Computed values

| Formula | Symmetry | System | expt. | Theory | Remark | Result |
|---|---|---|---|---|---|---|
| tetragonal BaMoO4 | - | - | optical gap = 4.43 eV (at an unstated temperature, by optical absorption, on a single crystal) | evGW@r²SCAN | - | calculated widest band gap in the vicinity of the Fermi level 7.163 eV; calculated occupied-unoccupied gap 7.163 eV |
| F5 Ni1 Y1 (1 1 0) surface | No. 15 | 10.1 Å thin film | - | BEEF-vdW | not the ground state | maximum spin magnetic moment on a single atom 1.707 μ_B |